Within PBE0, Cs3SbTe3 [R3m] is found to have a calculated largest energy gap near the Fermi level of 2.696 eV and a calculated energy gap between occupied and unoccupied states of 2.696 eV.

When undoped Ga2O3 (α, corundum, R-3c) is measured, the band gap is 5.1 eV. A substitutional Sc impurity at the Ga site in alpha-Ga2O3 [R-3c] (1 out of 16) was studied in HSE06, where its calculated largest energy gap near the Fermi level equals 4.762 eV and its calculated energy gap between occupied and unoccupied states equals 4.762 eV.

NiBiF5 [C2/c] was studied in DD-r²SCANH (remark: not the ground state), where its calculated largest energy gap near the Fermi level equals 7.001 eV, its calculated energy gap between occupied and unoccupied states equals 7.001 eV and its maximum spin magnetic moment on a single atom equals 1.834 μB.

Within B3LYP, Cd2Hg2SSe3 [R3m] is found to have a calculated largest energy gap near the Fermi level of 0.733 eV and a calculated energy gap between occupied and unoccupied states of 0.733 eV.

Within HSE06, Zn substituting for Cd in MgCdSeTe [R3m] (6.25% Zn) is found to have a calculated largest energy gap near the Fermi level of 1.845 eV and a calculated energy gap between occupied and unoccupied states of 1.845 eV.

A substitutional P impurity at the S site in Ga2SSeTe [Cm] (1 out of 6) was studied in HSE06, where its calculated largest energy gap near the Fermi level equals 1.541 eV and its calculated energy gap between occupied and unoccupied states equals 0.000 eV.

Experiment gives undoped AgAlSnSe4 (tetragonal) a band gap of 1.85 eV. A substitutional Te impurity at the Se site in AgAlSnSe4 [I-4] (1 out of 20) was studied in HSE06, where its calculated largest energy gap near the Fermi level equals 1.996 eV and its calculated energy gap between occupied and unoccupied states equals 1.996 eV.

KLaSiS4 [P21] was studied in r²SCANh, where its calculated largest energy gap near the Fermi level equals 3.787 eV and its calculated energy gap between occupied and unoccupied states equals 3.787 eV.

In the lab, HfO2 (phase not stated) shows a band gap of 5.8 eV (approximate value). HfO2 [P42/nmc] was studied in LDA (VWN), where its calculated largest energy gap near the Fermi level equals 4.474 eV and its calculated energy gap between occupied and unoccupied states equals 4.474 eV.

As measured, HgSe (F-43m) has a band gap of 0.0 eV (zero-gap material). Within LDA, cinnabar-type HgSe [P3221] is found to have a calculated largest energy gap near the Fermi level of 0.997 eV and a calculated energy gap between occupied and unoccupied states of 0.997 eV.

When undoped Al2O3 (θ, C2/m) is measured, the band gap is 7.4 eV. Within HSE06@PBE, a neutral vacancy on the Al sublattice (4-fold site) in theta-Al2O3 (supercell of 30 atoms) is found to have a calculated largest energy gap near the Fermi level of 4.139 eV, a calculated energy gap between occupied and unoccupied states of 1.306 eV, a net spin magnetisation per cell of 3 μB and a maximum spin magnetic moment on a single atom of 0.468 μB.

In the lab, undoped ScNbO4 (monoclinic wolframite-type, P2/c) shows a band gap of 4.8 eV (powder, UV-vis diffuse reflectance). A substitutional Mo impurity at the Nb site in wolframite-type ScNbO4 [P2/c] (1 out of 4) was studied in HSE06, where its calculated largest energy gap near the Fermi level equals 2.165 eV, its calculated energy gap between occupied and unoccupied states equals 2.087 eV, its net spin magnetisation per cell equals 1 μB and its maximum spin magnetic moment on a single atom equals 0.551 μB.

Within HSE12, a neutral O vacancy (site 2 of 3) in a sheet of CuGeO3 (30-atom cell) (remark: not the ground state; doubtful) is found to have a calculated largest energy gap near the Fermi level of 2.479 eV.

A substitutional Bi impurity at the Sn site (site 2 of 2) in Sn2GeSiO8 [Imm2] (1 out of 8) was studied in HSE06 (remark: doubtful), where its calculated largest energy gap near the Fermi level equals 1.926 eV.

Within PBEsol, KNbO3 [Pm] is found to have a calculated largest energy gap near the Fermi level of 1.573 eV and a calculated energy gap between occupied and unoccupied states of 1.573 eV.

Al substituting for In in In2Ga2P3As [Amm2] (1 in 8) was studied in HSE06, where its calculated largest energy gap near the Fermi level equals 1.558 eV and its calculated energy gap between occupied and unoccupied states equals 1.558 eV.

Within HSE06, Sn2Pt2S7Te [Cm] is found to have a calculated largest energy gap near the Fermi level of 1.129 eV and a calculated energy gap between occupied and unoccupied states of 1.129 eV.

A neutral Cl vacancy (site 6 of 8) in W6PCl17 [Imm2] (24-atom cell) was studied in PBEsol (remark: doubtful: the cells may be in different spin or electronic states, so their differences needn't come from the stated change), where its calculated largest energy gap near the Fermi level equals 0.329 eV and its calculated energy gap between occupied and unoccupied states equals 0.226 eV.

A substitutional Mo impurity at the Cd site in CdIn2O4 [I41/amd] (1 out of 4) was studied in HSE06 (remark: doubtful: the moment doesn't fit the electron count, so bands are partly filled on this k-mesh), where its calculated largest energy gap near the Fermi level equals 1.872 eV, its calculated energy gap between occupied and unoccupied states equals 0.000 eV, its net spin magnetisation per cell equals 2.25 μB and its maximum spin magnetic moment on a single atom equals 1.766 μB.

Within DD-RSH-CAM, a neutral S vacancy (site 1 of 2) in KAuHgS2 [P-1] (30-atom cell) is found to have a calculated largest energy gap near the Fermi level of 2.901 eV and a calculated energy gap between occupied and unoccupied states of 2.901 eV.

When GeO2 (P3121) is measured, the band gap is 6.6 eV (hexagonal, quartz type). Within DD-r²SCANH, alpha-quartz GeO2 [P3121] is found to have a calculated largest energy gap near the Fermi level of 7.505 eV and a calculated energy gap between occupied and unoccupied states of 7.505 eV.

In the lab, Sn3O4 (P21/c) shows a band gap of 2.46 eV (powder, nanostructure, UV-vis diffuse reflectance). Sn3O4 [P21/c] was studied in BEEF-vdW, where its calculated largest energy gap near the Fermi level equals 2.437 eV and its calculated energy gap between occupied and unoccupied states equals 2.437 eV.

Li2LaYTe4 [P2/m] was studied in vdW-DF-cx, where its calculated largest energy gap near the Fermi level equals 1.037 eV and its calculated energy gap between occupied and unoccupied states equals 1.037 eV.

KNaPdS2 [Cmc21] was studied in r²SCANh, where its calculated largest energy gap near the Fermi level equals 2.108 eV and its calculated energy gap between occupied and unoccupied states equals 2.108 eV.

A substitutional Br impurity at the O site in Ge2N2O [Cmc21] (25% Br doping) was studied in HSE06, where its calculated largest energy gap near the Fermi level equals 3.250 eV and its calculated energy gap between occupied and unoccupied states equals 0.000 eV.

Nb2Sb12Te21 [P1] (close pair) was studied in HSE06 (remark: doubtful), where its calculated largest energy gap near the Fermi level equals 0.425 eV and its calculated energy gap between occupied and unoccupied states equals 0.425 eV.

Experiment gives undoped LiO (P63/mmc) an optical gap of 3.0 eV (powder, 295 K, UV/Vis diffuse reflectance). A neutral vacancy on the O sublattice in LiO [P42/mnm] (supercell of 32 atoms) was studied in HSE06, where its calculated largest energy gap near the Fermi level equals 5.247 eV and its calculated energy gap between occupied and unoccupied states equals 5.247 eV.

A substitutional Ge impurity at the Bi site in BiInO3 [R3c] (1 out of 8) was studied in DD-r²SCANH (remark: doubtful), where its calculated largest energy gap near the Fermi level equals 2.646 eV.

In experiments on Zr2N2S (P63/mmc), the optical gap is 2.9 eV (film, nanostructure, 99 nm, ellipsometry). Within AM05, alpha-Zr2N2S is found to have a calculated largest energy gap near the Fermi level of 0.544 eV and a calculated energy gap between occupied and unoccupied states of 0.544 eV.

A substitutional Cd impurity at the Al site in BiAlO3 [P4mm] (1 out of 8) was studied in HSE06, where its calculated largest energy gap near the Fermi level equals 2.856 eV and its calculated energy gap between occupied and unoccupied states equals 0.000 eV.

LiCdBO3 [P-6] was studied in PBEsol+D3, where its calculated largest energy gap near the Fermi level equals 2.166 eV and its calculated energy gap between occupied and unoccupied states equals 2.166 eV.

Within HSE06, a neutral vacancy on the F sublattice in InGaF6 [P-31c] (supercell of 48 atoms) is found to have a calculated largest energy gap near the Fermi level of 5.729 eV and a calculated energy gap between occupied and unoccupied states of 0.000 eV.